Computed values

Within DFT-HSE06, Sc$_{2}$AlSiSe$_{4}$ (#164) is found to have a volume per atom of 25.8 Å³/atom.
Within DFT-r2SCAN, the lithium iridium oxide Li$_{2}$IrO$_{3}$ (#2) is found to have a magnetic moment of 0.00 μB/atom.
Within DFT-r2SCAN, the (001) surface plane of magnesium copper germanide MgCuGe (#129) is found to have a surface energy per unit area of 0.86 J/m².
Within DFT-HSE06, the zirconium tin oxide Zr$_{2}$SnO$_{5}$ (#45) is found to have a computed min. direct gap of 3.55 eV and a mass per unit volume of 5.84 g cm⁻³.
La2ThScNi4 (P21/m) was studied in DFT-r2SCAN, where its bulk elastic modulus equals 60 GPa.
SbPS$_{3}$ (#14) was studied in DFT-HSE06, where its computed energy gap equals 2.57 eV.
Au at an interstitial site (Au$_{\mathrm{i}}$) in zinc gallium aluminum oxide ZnGaAlO$_{4}$ (#74) was studied in r²SCAN, against HSE06's band edges, where its depth of the defect's deepest level from the nearer band edge equals 1.18 eV.
Within DFT-r2SCAN, the lithium magnesium aluminum telluride LiMg$_{3}$AlTe$_{5}$ (#21) is found to have a bulk elastic modulus of 35 GPa.
Within r²SCAN+rVV10, the mercury indium tin phosphide HgIn$_{2}$SnP$_{4}$ (#121) is found to have a heat of formation of -0.18 eV atom⁻¹.
the nickel gallium silicide Ni$_{16}$GaSi$_{31}$ (#217) was studied in DFT (LDA), where its heat of formation equals -0.47 eV atom⁻¹.
Within DFT-r2SCAN, LiAlO2 (Pna21) is found to have a magnetic moment of 0.00 μB/atom.
Within r²SCAN+rVV10, the (0001) surface plane of zinc tin phosphide ZnSnP$_{2}$ (#166) is found to have a surface energy per unit area of 0.19 J/m².
InGaSe3 (P3m1) was studied in r²SCAN+rVV10, where its heat of formation equals -0.67 eV atom⁻¹.
Cu$_{5}$Hg$_{2}$BeGe$_{2}$Te$_{10}$ (#5) was studied in DFT-r2SCAN, where its volume per atom equals 27.6 Å³/atom.
The (001) surface of Ta2C (Cmce) was studied in DFT-r2SCAN, where its surface energy per unit area equals 2.89 J/m².
the indium hafnium telluride In$_{2}$HfTe$_{4}$ (#164) was studied in DFT-HSE06, where its computed energy gap equals 0.42 eV.
The (10$\bar{1}$4) surface plane of vanadium chromium carbide VCrC$_{2}$ (#166) was studied in RPBE, where its energy of oxygen adsorption with the revised Perdew–Burke–Ernzerhof (RPBE) functional equals 0.51 eV.
Within DFT-PBEsol, KNbF6 (Fm-3m) is found to have a computed energy gap of 5.76 eV.
Within r²SCAN+rVV10, RbNa2Al4Hf6N13 (P-3m1) is found to have a magnetic moment of 0.00 μB/atom.
vasilite (Pd$_{16}$S$_{7}$) was studied in DFT-r2SCAN, where its equilibrium crystal shape (ECS) elongation equals 1, its Wulff shape flatness equals 1, its weighted surface energy of the Wulff shape equals 1.08 J/m², its energy of formation of a 5 nm nanocrystal equals -0.185 eV atom⁻¹ and its sphericity Ψ of the equilibrium particle shape equals 0.97.
the La-Y-Al compound LaYAl$_{4}$ (#216) was studied in DFT-r2SCAN, where its bulk elastic modulus equals 75 GPa.
InSi24Sb8 (P-3m1) was studied in DFT-r2SCAN, where its volume per atom equals 25.6 Å³/atom.
Sc2Sn3Br12 (R3c) was studied in r²SCAN+rVV10, where its volume per atom equals 29.9 Å³/atom.
Within an estimate of Ce³⁺'s light (r²SCAN+U ΔSCF and a learned potential's force constants, scaled to measurement), Ca$_{3}$NF$_{3}$ (#221) is found to have an estimated Ce³⁺ 5d–4f photoluminescence (PL) energy of 1.72 eV.